Computed values

Q: What does HSE give for the Cr-Co-Pt compound CrCoPt$_{2}$ [No. 123]?
A: The density of states within about 0.4 eV of the Fermi level is 0.478 states/eV per atom, the spin polarisation near the Fermi level is 26.76 % and the largest spin moment on one atom is 3.478 μB.

Task: estimate the HSE result for GdAgGe [P-62m].
Answer: net moment 2.35 μB per atom

Task: estimate the SCAN+rVV10 result for the Cu-Sn compound Cu$_{3}$Sn [No. 194].
Answer: density of states within about 0.4 eV of the Fermi level 0.259 states/eV per atom

Task: estimate the SevenNet-0 (machine-learned potential) result for the Y-Ag-Sn compound YAgSn [No. 186].
Answer: volume 24.2 Å³ per atom

Q: What does HSE give for the (11-20) surface of Hf2AlC MAX phase [P63/mmc] (6.5 Å film)?
A: The work function is 3.20 eV.

Task: estimate the r²SCAN result for the (100) facet of indium telluride (In$_{2}$Te) [No. 63] (slab thickness = 6.5 Å).
Answer: surface energy 0.27 J/m²

Q: What does r²SCAN give for a neutral bismuth vacancy (4-fold site) in K-Mg-Bi compound KMg$_{4}$Bi$_{3}$ [No. 123] (32 atoms per supercell)?
A: The mean outward shift of the defect site's first shell of neighbours is -0.145 Å and the largest shift of a host atom is 0.146 Å.

Q: What does r²SCAN+SOC give for a neutral indium antisite on the tin site (site 2 of 3) in Sr-In-Rh-Sn compound Sr$_{2}$InRh$_{3}$Sn$_{4}$ [No. 115] (30-atom cell, chemical potentials of the pure elements) (remark: doubtful: it includes the strain energy of another functional's geometry)?
A: The defect formation energy is 0.22 eV.

Task: estimate the GGA-PBEsol result for zinc on the gallium site (next to 8 Ga and 4 Mn) in Mn-Ga compound Mn$_{2}$Ga$_{3}$ [No. 83] (sublattice concentration 1/18).
Answer: density of states within about 0.4 eV of the Fermi level 0.533 states/eV per atom, spin polarisation near the Fermi level -13.93 %, net spin moment of the cell 28.84 μB and largest spin moment on one atom 2.500 μB

Task: estimate the GGA-PBEsol result for As$_{2}$BaO$_{8}$V [No. 12].
Answer: longitudinal speed of sound in a polycrystal 4.943 km/s, transverse speed of sound in a polycrystal 2.946 km/s and elastic Debye temperature 400.4 K

Task: estimate the HSE result for a (100) thin film of Mo-Co-Pt compound MoCo$_{2}$Pt (~7 Å thick, outermost Co replaced by Rh).
Answer: calculated band gap 0.00 eV

Q: What does PET-OMAD-S (machine-learned potential) give for platinum on the niobium site (site 2 of 2) in NbSe$_{2}$ (niobium diselenide) [No. 194] (sublattice concentration 1/16) (remark: doubtful: it includes the strain energy of another functional's geometry)?
A: The substitution energy is 2.39 eV.

Q: What does HSE give for a neutral niobium vacancy in Zr-Nb compound Zr$_{2}$Nb [No. 129] (24-atom supercell, Nb-rich conditions) (remark: doubtful: it includes the strain energy of another functional's geometry)?
A: The defect formation energy is 2.14 eV.

Q: What does PET-OMat-S (machine-learned potential) give for zinc on the iron site in hafnium iron antimonide (Hf$_{5}$FeSb$_{2}$) [No. 15] (sublattice concentration 1/4)?
A: The substitution energy is 0.26 eV.

When CuSbS2 (Pnma) is measured, a = 6.016, b = 3.797, c = 14.499 Å (powder XRD, on the paper's own axes) and the density is 4.95 g/cm³ (chalcostibite).
Task: estimate the HSE result for chalcostibite CuSbS2 [Pnma].
Answer: lattice constant a 6.058 Å, lattice constant b 3.802 Å, lattice constant c 14.56 Å, density 4.941 g/cm³, mean distance to the nearest neighbour 2.350 Å and mean distance from Cu to its 4 nearest neighbours 2.330 Å

Q: What does optB88-vdW give for an ultrathin sheet of Ge$_{2}$O$_{3}$?
A: The ionization potential is 6.09 eV.

Q: What does r²SCAN+rVV10 give for the (0001) facet of Cu-Sn compound Cu$_{2}$Sn$_{3}$ [No. 194] (slab thickness = 6.3 Å)?
A: The work function is 4.21 eV.

Q: What does GGA-PBEsol give for the (110) facet of Sc-Fe-Ir-Rh compound ScFeIrRh [No. 216] (slab thickness = 4.4 Å)?
A: The work function is 3.96 eV.

Task: estimate the PET-OMAD-S (machine-learned potential) result for arsenic on the selenium site in ordered PbSe$_{0.5}$S$_{0.5}$ [No. 123] (+0.75% (001) epitaxial strain, dopant fraction 1/8).
Answer: substitution energy 1.26 eV

Task: estimate the r²SCAN result for a neutral As vacancy (8-fold site) in Hf2GeAs3 [P-4m2] (24-atom cell).
Answer: mean outward shift of the defect site's first shell of neighbours -0.083 Å and largest shift of a host atom 0.216 Å

Q: What does GGA-PBEsol give for a neutral zinc vacancy in titanium zinc oxide (Ti$_{2}$ZnO) [No. 11] (32 atoms per supercell) (remark: doubtful: it relaxed to a cell whose proportions differ from the given one's by over 8%)?
A: The density of states within about 0.4 eV of the Fermi level is 0.737 states/eV per atom.

Q: What does GGA-PBEsol give for a neutral scandium antisite on the aluminum site (site 1 of 2) in ordered Sc$_{0.375}$In$_{0.375}$Al$_{0.25}$N [No. 156] (32-atom cell, chemical potentials of the pure elements)?
A: The defect formation energy is -0.58 eV.

Q: What does r²SCAN give for the (001) facet of Ag-Sn-Bi compound AgSn$_{2}$Bi [No. 63] (slab thickness = 12.8 Å) (remark: doubtful)?
A: The work function is 4.17 eV.

Q: What does r²SCAN give for Zn substituting for Al (8-fold site) in Y2Pt4AgAl3 [P-4m2] (6.67% Zn)?
A: The lattice constant a is 4.057 Å, the lattice constant c is 11.27 Å, the mean distance from the doped site to its 8 nearest neighbours is 2.803 Å and the change in volume per atom is -0.061 %.